First-principles data

## Al3As2InSb2 (R3m, rhombohedral), keeping the InAl3P2Sb2 lattice
DFT-PBEsol results
remark: without LO-TO splitting
ω_max(Γ): 376 cm⁻¹

## CCr2LaSi2 (P4/mmm, tetragonal), [001] axis strained by +1%, remaining dimensions unchanged
DFT (r2SCAN) results
remark: without LO-TO splitting
ω_max(Γ): 501 cm⁻¹

## CaF6S (C2, monoclinic)
DFT-PBEsol results
remark: without LO-TO splitting
ω_max(Γ): 813 cm⁻¹

## wurtzite gallium phosphide, under an applied pressure of 1 GPa
PBEsol+D4 results
remark: without LO-TO splitting
ω_max(Γ): 382 cm⁻¹
experiment: GaP (F-43m) at ambient pressure: highest zone-centre phonon = 364.2 cm⁻¹ (far-infrared ellipsometry)

## Rb2SrPb2Se4 (C2/m)
DFT-PBEsol results
remark: without LO-TO splitting
ω_max(Γ): 177 cm⁻¹

## Ruddlesden-Popper Ba2O4Zr, under an applied pressure of 12 GPa
DFT-PBEsol results
remark: without LO-TO splitting
ω_max(Γ): 620 cm⁻¹

## Cd4SSe2Te (R3m, rhombohedral)
PET-MAD-S 1.6 (machine-learned potential) results
remark: without LO-TO splitting
ω_max(Γ): 216 cm⁻¹

## AsMoN (C2/m, monoclinic)
PET-MAD-S 1.6 (machine-learned potential) results
remark: without LO-TO splitting
ω_max(Γ): 641 cm⁻¹

## PtGe2 (Fm-3m), on the lattice of PtSn2
DFT-PBEsol results
remark: without LO-TO splitting
ω_max(Γ): 82 cm⁻¹

## Cr3FeMo2 (R-3m, rhombohedral), [11-20] axis strained by +3%, remaining dimensions unchanged
DFT-PBEsol results
remark: without LO-TO splitting
ω_max(Γ): 366 cm⁻¹

## Hg2STe3Zn2 (Pm, monoclinic), under an applied pressure of 4 GPa
PET-OMat-S (machine-learned potential) results
remark: without LO-TO splitting
ω_max(Γ): 256 cm⁻¹

## chalcostibite CuSbS2 (Pnma), -1.5% uniaxial strain along [100]
DFT-PBEsol results
remark: without LO-TO splitting
ω_max(Γ): 344 cm⁻¹
experiment: CuSbS2 (chalcostibite, Pnma): highest zone-centre phonon = 335 cm⁻¹ (film, Raman)

## monoclinic BaCO3 (P21/m)
PET-OMAD-S (machine-learned potential) results
remark: without LO-TO splitting
ω_max(Γ): 1407 cm⁻¹
experiment: BaCO3 (Pnma): highest zone-centre phonon = 1520 cm⁻¹ (unpolarised Raman)

## PtS4Se2Sn2 (C2/m, monoclinic), +0.5% isotropic strain within the (100) plane
PET-OMat-S+D3(BJ) (machine-learned potential) results
remark: without LO-TO splitting
ω_max(Γ): 324 cm⁻¹

## CFeMgNi2 (P4/mmm, tetragonal), ε_[100] = -1.5%, uniaxial
DFT (r2SCAN) results
remark: doubtful; without LO-TO splitting
ω_max(Γ): 636 cm⁻¹

## As2In4NP (P3m1, trigonal), +1.5% isotropic strain within the (10-10) plane
DFT (r2SCAN) results
remark: without LO-TO splitting
ω_max(Γ): 488 cm⁻¹